| Crystal | Space group | Functional | Volume [Å³ per atom] | experimental value |
|---|---|---|---|---|
| Ti19N21 | Cm, No. 8 | DFT-r2SCAN | 9.9 | - |
| Ta3Ir4Ga | C2/m | DFT (LDA) | 15.0 | - |
| Na8HgTe4 | P4/mmm, No. 123 | r2SCAN+rVV10 | 30.2 | - |
| VP2O7 | P-1, No. 2 | DFT-r2SCAN | 12.5 | volume 13.61 Å³/atom (293 K, diffraction) |
| GeVO4 | Cmcm, No. 63 | DFT-HSE06 | 11.3 | - |
| HgSe6S2 | C2, No. 5 | r2SCAN+rVV10 | 25.3 | - |
| Ta4C3Sb2 | P-3m1, No. 164 | r2SCAN+rVV10 | 15.6 | - |
| Y2Hf3CN4 | R-3m, No. 166 | DFT-r2SCAN | 12.8 | - |
| AgMg26Se26At | F-43m | HSEsol | 26.3 | - |
| GaAlGe2Se2 | R3m | r2SCAN+rVV10 | 24.1 | - |
| SrLa5ZnW2O13Cl5 | P-1, No. 2 | r2SCAN+rVV10 | 15.4 | - |
| NiSbAsO4 | Pmc21 | r2SCAN+U | 14.4 | - |
| NaMn15Se15At | C2, No. 5 | DFT-HSE06 | 26.8 | - |
| CsTh2Ni6Si6 | I4/mmm, No. 139 | DFT-r2SCAN | 18.3 | - |
| Al16O3 | P3m1 | r2SCAN+rVV10 | 14.9 | - |
| Zr3NiSi3 | Cmcm, No. 63 | DFT-r2SCAN | 16.4 | - |
| BiTaSe2 | P-6m2, No. 187 | r2SCAN+rVV10 | 23.9 | - |
| CsY2CuTeSe3 | Cmcm | r2SCAN+rVV10 | 28.3 | - |
| CaLaAsTe | F-43m, No. 216 | r2SCAN+rVV10 | 30.8 | - |
| AgIn3As2Te2 | P-4m2, No. 115 | r2SCAN+rVV10 | 30.7 | - |
| Ti2Sb3S4 | P21/m, No. 11 | r2SCAN+D4 | 23.4 | - |
| Ni9Zn2Ga6Al | P6/mmm, No. 191 | DFT-r2SCAN | 13.8 | - |
| WNi12Sn2Te2 | Amm2, No. 38 | DFT-PBEsol | 13.9 | - |
| Gd5IrSb4 | I4/m, No. 87 | r2SCAN+rVV10 | 28.9 | - |